DFT results

When MgS (Fm-3m) is measured, the bulk modulus is 78.9 GPa (powder, high-pressure equation of state). Within AFQMC, under hydrostatic pressure, rock salt MgS (#225) (based on the r2SCAN crystal structure) (remark: in a supercell of 8 atoms, carried to the infinite crystal by the RPA) is found to have a bulk modulus B0 of 82 GPa.
Fe4LaSb12 (#204) was studied in rev-vdW-DF2, where its magnetic moment equals 0.05 μB per atom.